r2SCAN gives CaFeKP₄Ru₃ (space group Pmm2, orthorhombic) a largest atomic moment of 1.64 μB, a magnetisation of 0.00 T, a size of the spin polarisation at Fermi level of 0.00 % and a lead of parallel spins over the best other order of -85 meV per magnetic atom.

r²SCAN+rVV10 gives Ti3S4F (space group P1) an energy of formation of -1.97 eV per atom.

r²SCAN+U+rVV10 predicts that the vanadium tungsten oxide V₂WO₇ (space group P2₁/c, monoclinic) (remark: the magnetic order is undecided) has a largest atomic moment of 0.84 μB, a magnetisation of 0.00 T and a lead of parallel spins over the best other order of -1 meV per magnetic atom.

r2SCAN gives the iron nitride Fe₅N (space group C2/m, monoclinic) a net moment of 2.20 μB per atom.

PBEsol predicts that zinc-blende MnN (space group F-43m) has an energy of formation of -0.41 eV per atom.

r²SCAN+U predicts that O₆SiV₂ (space group P2₁/c, monoclinic) (remark: the magnetic order is undecided) has a largest atomic moment of 1.53 μB, a magnetisation of 0.22 T and a lead of parallel spins over the best other order of 0.0 meV per magnetic atom.

r²SCAN+rVV10 predicts that Bi₂Hf₂Si₃ (space group Cmcm, orthorhombic) has an energy of formation of -0.41 eV per atom.

r2SCAN predicts that intermetallic Co₂Pt₈Be₇Ga₃ (space group Pmmm, orthorhombic) (treated as non-magnetic) has a calculated band gap of 0.00 eV.

r2SCAN predicts that the titanium manganese cobalt silicide TiMn₇Co₁₆Si₈ (space group Fm3̄m, cubic) has a shear modulus of 128 GPa and a Young's modulus of 324 GPa.

r2SCAN gives the copper gold cadmium oxide CuAuCdO (space group Pc, monoclinic) an energy of formation of -0.63 eV per atom.

r2SCAN predicts that the iron rhodium beryllium silicide Fe₂Rh₃Be₄Si (space group P4/mmm, tetragonal) has a net moment of 0.00 μB per atom.

r2SCAN gives cryolite-type CuF₆Na₃ a volume of 11.9 Å³ per atom.

In experiments on BaSe (Fm-3m), the band gap is 3.58 eV. HSE06 predicts that B1 barium monoselenide has a calculated band gap of 2.83 eV.

r2SCAN predicts that the strontium bismuth oxide Sr₃BiO₅ (space group P1̄, triclinic) has a density of 5.93 g/cm³, an energy above competing phases of 36 meV/atom and a cohesive energy of 4.84 eV/atom.

r2SCAN predicts that the magnesium manganese aluminum boride MgMn₄AlB₄ (space group Pmmm, orthorhombic) has a largest atomic moment of 2.74 μB, a magnetisation of 0.00 T, a size of the spin polarisation at Fermi level of 0.00 % and a lead of parallel spins over the best other order of -82 meV per magnetic atom.

r²SCAN+rVV10 gives As₄Ge₃ (space group P4/nmm, tetragonal) a density of 6.19 g/cm³, a cohesive energy of 3.38 eV/atom and a states at Fermi level of 0.332 per eV per atom.